DFT results

According to PET-OMat-S (machine-learned potential), CaLa2CuAl3Ge2 in Amm2 has a lowest optical phonon at the zone centre (negative if imaginary) of 90.19 cm⁻¹. According to PBEsol, Cs2F5Hg in #123 (remark: without LO-TO splitting) has a highest zone-center phonon of 417 cm-1. At the HSE06 level, AlCuSn in #216 shows a volume of 18.8 Å³/atom. At the SevenNet-0 (machine-learned potential) level, Pb3S2Se3Sn2 in #160 (biaxially strained by -1.5% in the (11-20) plane) shows a volume of 27.6 Å³/atom. At the r2SCANh level, α-GaN shows a calculated smallest direct gap of 3.036 eV. Experiment gives it a band gap of 3.4 eV (wurtzite, optical). According to PET-OMat-S (machine-learned potential), AlW2 in #140 has a formation energy of 0.17 eV/atom. According to vdW-DF, CuNi2Sc3 in #123 has a density of states within about 0.2 eV of the Fermi level of 0.724 states/eV per atom. According to PBEsol+DMFT, CoCu2 in #189 (constrained to the CoAl2 lattice) has a largest lasting moment of a d shell in the paramagnet of 1.489 μB, a largest instantaneous moment of a d shell of 1.781 μB and a mass enhancement of the quasiparticles of 5.709. At the r2SCAN level, BiNY2 in #129 (remark: without LO-TO splitting) shows a highest zone-center phonon of 505 cm-1. At the PBEsol level, Mo3W4 in #166 shows a bulk modulus of 306 GPa. According to PBEsol, C2Cr2NNb in #38 (constrained to the NbW2C2N lattice) has a density of states within about 0.2 eV of the Fermi level of 0.344 states/eV per atom. According to HSE12s, ordered PtS0.75Se1.25 in #156 has a calculated band gap of 0.30 eV. At the PET-OMat-S (machine-learned potential) level, Li2O3Sn in #65 (uniaxial strain ∥ [100]: +2.4%, transverse dimensions constant) shows a lowest optical phonon at the zone centre (negative if imaginary) of 206.9 cm⁻¹. According to PBEsol+U, IrLu in #194 has a volume of 21.2 Å³/atom. When IrLu (Pm-3m) is measured, the volume is 18.46 Å³/atom (diffraction). At the PET-OMat-S (machine-learned potential) level, CuIr2Ta in #139 shows a volume of 14.7 Å³/atom. At the PBEsol level, AlMnNi2 in #225 shows a lowest optical phonon at the zone centre (negative if imaginary) of 176.1 cm⁻¹.